At the optPBE-vdW level, C10HgMn2O10 [P-1] shows a conduction-band effective mass of 4.42 m_0.
At the MACE-MPA-0 (machine-learned potential) level, Cu₃AuPd [C2/c, No. 15] shows a formation enthalpy of -0.1 eV per atom.
According to r2SCAN+rVV10, VSnTiS₆ [P-31c, No. 163] has a largest atomic spin magnetic moment of 1.168 μB.
At the PBEsol level, A15 AlMo₃ (uniaxially strained by +1% along [111]) shows a mean density of states in a window of roughly ±0.2 eV centred on E_F of 0.439 states/eV per atom, a strain energy of 1.258 meV atom⁻¹ and a uniaxial stress (tension positive) of 2.836 GPa.
Measurements on unstrained Bi2LaO4Cl (P4/mmm) find a = 3.955, c = 9.127 Å (X-ray and neutron powder diffraction). At the r2SCAN level, Bi₂LaO₄Cl [P4/mmm, No. 123] (under biaxial strain of +1% in the (001) plane) shows an a of 3.995 Å, a c-axis lattice parameter of 9.078 Å, a crystallographic density D_x of 7.521 g/cc, a ⟨d_NN⟩ of 2.439 Å, a shortest bond length from Cl to its first coordination sphere of 3.447 Å and a maximum first-shell Cl–neighbour separation r_max of 3.995 Å.
According to r2SCAN, MgIrRuMnC [Pmmm] (remark: not the ground state) has a mean density of states in a window of roughly ±0.2 eV centred on E_F of 0.437 states/eV per atom, a near-E_F spin polarization of 20.20 %, an isotropic shear modulus μ (Hill approximation) of 90.99 GPa, a Hill-averaged Young's modulus of 235.8 GPa, a largest atomic spin magnetic moment of 3.318 μB and a VRH Poisson's ratio of 0.296.
At the rSCAN level, YAgO2 [R-3m] (remark: doubtful) shows a harmonic mean of the directional hole effective masses of 0.852 m_0.
At the PET-OMat-S (machine-learned potential) level, Ce₅P₄S [Immm, No. 71] (remark: without LO-TO splitting) shows an ω_max(Γ) of 259 1/cm.
When AlIr (Pm-3m) is measured, the formation enthalpy is -185 kJ/mol (give or take 0.018, by direct synthesis calorimetry). At the LDA level, AlIr [P2₁3, No. 198] (remark: doubtful: it includes the strain energy of another functional's geometry) shows a formation enthalpy of -0.8 eV per atom.
At the PBEsol level, HfIn₂MgO₆ [R-3, No. 148] (uniaxially strained by -1.5% along [1-100]) shows a strain energy of 1.882 meV atom⁻¹ and a uniaxial stress (tension positive) of -3.095 GPa.
According to r2SCAN+SOC, Nb4Mo8IrRh3 [Cm] (-1.5% biaxial strain in the (001) plane) has a mean density of states in a window of roughly ±0.4 eV centred on E_F of 1.001 states/eV per atom.
At the HSE06 level, InAl₅P₂As₄ [P3m1, No. 156] (uniaxially strained by -1% along [1-100]) shows a theoretical lowest direct band-gap energy E_dir of 1.998 eV, a harmonic mean of the directional hole effective masses of 0.317 m_0, a strain energy of 0.825 meV atom⁻¹ and a uniaxial stress (tension positive) of -1.156 GPa.
At the r2SCAN level, AlCuSTe [P1, No. 1] shows an average volume per atom of 23 Å³/atom.
According to HSE06, HfCu₂Cs₂Se₄ [P2, No. 3] (ordered, space group C222, 100% unlike pairs) has an average volume per atom of 29 Å³/atom.
According to r2SCAN, PbTeWO₆ [P3, No. 143] has a bulk modulus of 50 GPa.
At the PBEsol level, Fe₃C [R-3c, No. 167] (120° magnetic order) (remark: doubtful) shows a mean density of states in a window of roughly ±0.2 eV centred on E_F of 1.124 states/eV per atom.
At the r2SCAN-L level, NiGe₂ [I4/mmm, No. 139] shows a mean density of states in a window of roughly ±0.2 eV centred on E_F of 0.601 states/eV per atom and a mean Fermi velocity ⟨v_F⟩ of 5.310 10⁵ m/s.
According to HSE06, ZnTlN3O6 [R3] (on the lattice of CdTlN3O6) (remark: doubtful) has a conduction-band effective mass of 3.30 m_0.
According to PBEsol, Mg₂GeO₄ [I-42d, No. 122] has a formation enthalpy of -2.3 eV per atom.
At the PBEsol level, CuZn₇O₈ [P4/mmm, No. 123] shows a net spin moment of 0.0 μ_B/atom.
At the HSE06 level, BaVAsO6 [P-31m] shows an average volume per atom of 14 Å³/atom.
According to PBEsol, Ni₂PtCo₂Mn₃ [Fmmm, No. 69] (remark: doubtful) has an average volume per atom of 11 Å³/atom.
At the PBEsol level, NbTaAl₂O₈ [Cm, No. 8] (ε_biax = -3% in the (100) plane, all other strains zero) shows a harmonic mean of the directional hole effective masses of 2.701 m_0, a strain energy of 33.82 meV atom⁻¹ and a ⟨σ_∥⟩ (tension positive) of -15.89 GPa.
According to rev-vdW-DF2, Mg₂Ge₂Se₃Te₃ [Cm, No. 8] (under biaxial strain of -1% in the (001) plane) has a theoretical bandgap of 0.0 eV.